* Zn7HgSe7Te in P3m1, +2% uniaxial strain along [0001]: Stillinger-Weber (force field) mean atomic volume 24 Å^3/atom
* half-Heusler TiPtGe in F-43m, +0.75% uniaxial strain along [110]: LDA mean atomic volume 17 Å^3/atom
* trigonal PbBPO5 in P3_221: r²SCAN mean atomic volume 12 Å^3/atom; vs measured: volume = 11.55 Å³/atom (diffraction)
* hexagonal ZnCdMgSe3 in P6_3mc: r²SCAN mean atomic volume 26 Å^3/atom
* tetragonal Co8WTiTa2 in P-4m2, at 8 gigapascals: GGA-PBEsol mean atomic volume 12 Å^3/atom
* Sn2SiSe3S in Cm, Cm order with 39% unlike pairs: GGA-PBEsol mean atomic volume 28 Å^3/atom
* ZrPdCuIn in F-43m: MS-PBEl mean atomic volume 17 Å^3/atom
* orthorhombic NiCu3Ti2 in Cmmm: BEEF-vdW mean atomic volume 14 Å^3/atom